DFT results

| Compound | Symmetry | System | Functional | Remark | Volume [Å³ per atom] | experiment |
|---|---|---|---|---|---|---|
| orthorhombic HfAg₅Sn₂ | Pmm2, #25 | - | vdW-DF-C09 | - | 18.9 | - |
| trigonal HfNb₂CN₂ | P3m1, #156 | (11-20) biaxial strain, ε = +1% | PET-OMat-S (machine-learned potential) | - | 11.6 | - |
| tetragonal Cu₅FBr₄ | I4/mmm, #139 | - | DFT (PBE) | - | 19.8 | - |
| TaSbO5 | Pm | - | MACE-MPA-0+D3(BJ) (machine-learned potential) | doubtful | 14.1 | - |
| orthorhombic Sn₂ZnF₆ | Immm, #71 | - | PET-MAD-S 1.6 (machine-learned potential) | - | 15.3 | - |
| orthorhombic AgSb₂Au | Cmmm, #65 | under 3 GPa | DFT (PBE) | - | 22.8 | - |
| hexagonal DyH₃O₃ | - | - | DFT (PBE) | - | 9.0 | volume 8.74 Å³/atom (diffraction) |
| cubic Y₃AlP₄ | Pm-3m, #221 | - | DFT (PBEsol) | - | 21.0 | - |
| hexagonal LiIr₂Tl | P6₃/mmc, #194 | - | DFT (PBEsol) | - | 16.4 | - |
| hexagonal WS₃ | P6/mmm, #191 | - | DFT (PBEsol) | - | 27.3 | - |
| rhombohedral BiRuLa₂O₆ | R3, #146 | under 10 GPa | PET-OMat-S (machine-learned potential) | - | 13.7 | - |
| ZrTa2Co3B5 | P63/mmc | - | DFT (PBE) | - | 11.4 | - |
| orthorhombic CrFe₂ | Fmmm, #69 | (001) biaxial strain, ε = +1% | SevenNet-l3i5 (machine-learned potential) | doubtful: it relaxed to a cell whose proportions differ from the given one's by over 8% | 11.3 | - |
| orthorhombic SnGeN₂ | Ima2, #46 | - | PET-OMAD-S+D3(BJ) (machine-learned potential) | - | 13.5 | - |
| cubic Ba₂TiSnO₆ | Fm-3m, #225 | - | DFT (PBE) | - | 13.8 | - |
| kesterite-type Cu₂ZnGeSe₄ | - | uniaxial strain ∥ [110]: -1% | PET-MAD-S 1.6 (machine-learned potential) | - | 21.7 | unstrained Cu2ZnGeSe4 (I-42m): volume 21.73 Å³/atom (diffraction) |